Computed values

| compound | space group | case | theory | remark | result | observed |
|---|---|---|---|---|---|---|
| Ga₅ScN₆ | Cm | - | vdW-DF-C09 | - | effective mass of electrons 0.20 m_0 | - |
| Ge₅Sn₇ | Pmm2 | - | GFN1-xTB (tight binding) | - | polycrystalline shear modulus in the Voigt-Reuss-Hill approximation 18.96 GPa; Young's modulus E in the Hill approximation 51.78 GPa | - |
| Hf₄CN₃ | C2/m | +3% (001) biaxial strain | GGA-PBE | - | electronic density of states near the Fermi level (within about 0.2 eV) 0.279 states/eV per atom; ⟨σ∥⟩ (tension positive) 14.70 GPa | - |
| Tl2BiSbS4 | C2/m | +3% shear strain between [100] and [010] | GGA-PBE | doubtful: the gap is so narrow that the bands may be crossed or inverted | calculated smallest direct gap 0.034 eV | - |
| ScAl₃C₃ | P6₃/mmc | +0.75% (0001) biaxial strain | HSEsol | - | calculated smallest direct gap 2.266 eV | - |
| Zr₄C₃N | R-3m | (0001) in-plane biaxial strain of -2.25%, no out-of-plane cell relaxation | GGA-PBEsol | - | electronic density of states near the Fermi level (within about 0.2 eV) 0.180 states/eV per atom; E_strain 25.50 meV atom⁻¹; ⟨σ∥⟩ (tension positive) -14.89 GPa | - |
| Mo₃CrN₄ | C2/m | at 15 GPa | r²SCAN | - | electronic density of states near the Fermi level (within about 0.4 eV) 0.402 states/eV per atom; highest spin moment of any atom 1.903 Bohr magnetons | - |
| Al₂B₄N₃As₃ | P3m1 | - | rev-vdW-DF2 | - | ρ 4.503 g/cc; nearest-neighbor distance averaged over all atoms 1.921 Å; lattice constant a 2.944 Å; c lattice constant 17.89 Å; mean distance between the As site and its first-shell neighbors 2.746 Å | - |
| HfSnSi₂O₈ | I-4m2 | - | PW91 | doubtful: it includes the strain energy of another functional's geometry | formation energy per atom -2.60 eV per atom | - |
| Sc₂InN₃ | I4/mmm | under uniaxial strain of -2.25% in the [001] direction | GGA-PBEsol | - | V/N 11.5 Å³/atom | - |
| trigonal Cs₃Sb₂Cl₉ | P321 | (11-20) in-plane biaxial strain of -2.25%, no out-of-plane cell relaxation | GGA-PBE | - | nearest-neighbor distance averaged over all atoms 2.849 Å; shortest Cs nearest-neighbour distance 3.727 Å; maximum distance from Cs to its first-shell neighbors 4.006 Å | - |
| zinc-blende GaP | F-43m | - | MACE-MPA-0+D3(BJ) (machine-learned potential) | - | bulk modulus B0 83 GPa | bulk modulus 88.7 GPa |
| Pd₂InAl₃ | Fmm2 | -2% (100) biaxial strain | GGA-PBEsol | - | V/N 16.7 Å³/atom | - |
| Pt₂Pd₂GeSi₃ | Pm | (001) in-plane biaxial strain of +2%, no out-of-plane cell relaxation | GGA-PBEsol | - | nearest-neighbor distance averaged over all atoms 2.454 Å; shortest Pt nearest-neighbour distance 2.432 Å; maximum distance from Pt to its first-shell neighbors 3.043 Å | - |
| SnGeO₄ | Pmn2₁ | - | GGA-PBE | - | lattice constant a 3.093 Å; cell parameter along the b axis 9.342 Å; c lattice constant 4.633 Å; ρ 6.335 g/cc; nearest-neighbor distance averaged over all atoms 1.963 Å | - |
| Hf₃TiN₄ | Pm-3m | under uniaxial strain of +1.5% in the [111] direction | SevenNet-l3i5 (machine-learned potential) | - | E_strain 2.069 meV atom⁻¹; uniaxial normal stress (compression negative) 3.960 GPa | - |
| CuHFCl | R3m | +1% (0001) biaxial strain | DFT-LDA | doubtful | hole effective mass (harmonic mean over directions) 0.801 m_0 | - |
| TiSSe | P-3m1 | - | rev-vdW-DF2 | - | density of states at the Fermi level 0.206 states/eV per atom; polycrystalline shear modulus in the Voigt-Reuss-Hill approximation 18.92 GPa; Young's modulus E in the Hill approximation 49.40 GPa; elastic stiffness c11 134.0 GPa; elastic stiffness c12 45.71 GPa; elastic stiffness c13 15.87 GPa | - |
| MgPbPAs | R3m | - | PET-MAD-S 1.6 (machine-learned potential) | - | bulk modulus B0 47 GPa | - |
| hcp In | - | - | GGA-PBE | - | electronic density of states near the Fermi level (within about 0.2 eV) 0.463 states/eV per atom; mean Fermi velocity ⟨vF⟩ 13.41 10⁵ m/s; polycrystalline shear modulus in the Voigt-Reuss-Hill approximation 3.54 GPa; Young's modulus E in the Hill approximation 10.27 GPa; elastic stiffness c11 42.00 GPa; elastic stiffness c12 34.26 GPa | In (A6, I4/mmm): shear modulus 3.68 GPa; In (tetragonal, I4/mmm): Young's modulus 10.7 GPa |
| PdNi₅ | P-6m2 | - | EAM (force field) | - | lowest zone-center optical phonon frequency (negative if imaginary) 53.11 cm⁻¹ | - |
| YMoSe₃ | P3m1 | (0001) in-plane biaxial strain of +3.6%, no out-of-plane cell relaxation | PBE+D3(BJ) | - | magnetic moment per atom 0.40 μ_B/atom | - |
| Li2CuO2 | C2/c | - | DFT-LDA | - | lattice constant a 4.707 Å; cell parameter along the b axis 8.981 Å; c lattice constant 4.633 Å; ρ 3.790 g/cc; nearest-neighbor distance averaged over all atoms 1.866 Å; lattice angle β of the conventional cell 101.7 ° | Li2CuO2 (Immm): density 3.68 g/cm³ (single crystal, X-ray diffraction) |
| BiAsSTe₂ | R3m | - | r2SCAN+rVV10 | - | calculated smallest direct gap 0.461 eV | - |